Simulation summary

Q: What does r2SCAN give for HgPb3Se2Te2 [Cmmm, #65] (-2.4% biaxial strain in the (010) plane)?
A: The atomic volume is 30 A^3/atom.

Task: estimate the PBEsol result for V3GeC [Cmcm, #63].
Answer: atomic volume 12 A^3/atom

Q: What does MACE-MPA-0+D3(BJ) (machine-learned potential) give for Pb2SnTiO6 [Fm-3m, #225]?
A: The atomic volume is 13 A^3/atom.

Experiment gives BaBiO3 (R-3) a volume of 16.58 Å³/atom (diffraction).
Q: What does MACE-MPA-0 (machine-learned potential) give for rhombohedral barium bismuth oxide?
A: The atomic volume is 17 A^3/atom.

In the lab, Ni2In (P63/mmc) shows a volume of 13.56 Å³/atom (diffraction).
Task: estimate the PET-MAD-S 1.6 (machine-learned potential) result for Ni2In [Cmcm].
Answer: atomic volume 14 A^3/atom

Task: estimate the r2SCAN result for Ta4AlW5 [P4/mmm] (+2.4% biaxial strain in the (100) plane).
Answer: atomic volume 17 A^3/atom

Task: estimate the optPBE-vdW result for ScMnGe [Pnma, #62] (remark: not the ground state).
Answer: atomic volume 17 A^3/atom

Task: estimate the r2SCAN result for CsGeO [I4/mmm, #139].
Answer: atomic volume 31 A^3/atom

Q: What does r2SCAN give for ScNiNS [P4/mmm, #123]?
A: The atomic volume is 13 A^3/atom.

Task: estimate the PET-MAD-S 1.6 (machine-learned potential) result for Cu2In3Sb2 [C2/m, #12].
Answer: atomic volume 22 A^3/atom

In the lab, unstrained AuIn2 (Fm-3m) shows a volume of 22.91 Å³/atom (diffraction).
Q: What does r2SCAN give for AuIn2 [Fm-3m, #225] (+3% biaxial strain in the (110) plane)?
A: The atomic volume is 24 A^3/atom.

Q: What does r2SCAN give for Cu2CdSnTe4 [I-42m] (+1.5% uniaxial strain along [100])?
A: The atomic volume is 30 A^3/atom.

Task: estimate the PBEsol result for AlPbSb [P-3m1, #164].
Answer: atomic volume 33 A^3/atom

Task: estimate the PBEsol result for CrRh4 [I4/m, #87] (-1% biaxial strain in the (001) plane).
Answer: atomic volume 13 A^3/atom

Task: estimate the PBEsol result for SrIn2As2 [R-3m, #166].
Answer: atomic volume 28 A^3/atom

Task: estimate the SevenNet-l3i5 (machine-learned potential) result for CuPt [Pmma].
Answer: atomic volume 14 A^3/atom

Q: What does SCAN+rVV10 give for LaSn2TaO6 [Fm-3m, #225]?
A: The atomic volume is 16 A^3/atom.

Task: estimate the PBEsol result for GdGa2Sb [P4/mmm, #123].
Answer: atomic volume 21 A^3/atom

Task: estimate the rev-vdW-DF2 result for NaCoCl3 [Cmc21].
Answer: atomic volume 24 A^3/atom

Q: What does r2SCAN give for CdAl4P4Se [R3m, #160]?
A: The atomic volume is 22 A^3/atom.

Q: What does SG4 give for Ti4GaC2O [P-6m2, #187]?
A: The atomic volume is 12 A^3/atom.

Task: estimate the r2SCAN result for Zr3CP [Cmcm, #63].
Answer: atomic volume 17 A^3/atom

Task: estimate the Stillinger-Weber (force field) result for Zn4S2SeTe [P3m1, #156] (+2% uniaxial strain along [0001]).
Answer: atomic volume 23 A^3/atom

Task: estimate the HSE12s result for PdAl2 [Fm-3m] (-1.5% biaxial strain in the (110) plane).
Answer: atomic volume 17 A^3/atom

Q: What does PET-OMat-S (machine-learned potential) give for In2AsP [Pmn21, #31]?
A: The atomic volume is 28 A^3/atom.

Task: estimate the HSE06+D3 result for HgGaCl4 [P-1, #2] (-2.4% uniaxial strain along [100]).
Answer: atomic volume 29 A^3/atom

Q: What does PET-OMAD-S (machine-learned potential) give for bismuth iridate [Fd-3m, #227]?
A: The atomic volume is 12 A^3/atom.

Task: estimate the HSE06+D3 result for I2Br [C2, #5] (-1% uniaxial strain along [100]) (remark: doubtful: it relaxed to a cell whose proportions differ from the given one's by over 8%).
Answer: atomic volume 45 A^3/atom

Measurements on unstrained NiMn (Pm-3m) find a volume of 13.23 Å³/atom (diffraction).
Q: What does MEAM (force field) give for β-NiMn (+2% uniaxial strain along [001])?
A: The atomic volume is 12 A^3/atom.

Task: estimate the PBEsol result for Li3NbO8 [I-42m].
Answer: atomic volume 11 A^3/atom

Task: estimate the r2SCAN+rVV10 result for C18H19I2FeN6O3S2 [Cc, #9].
Answer: atomic volume 12 A^3/atom

Q: What does r2SCAN give for InSbF6 [C2/m] (+3% uniaxial strain along [100])?
A: The atomic volume is 18 A^3/atom.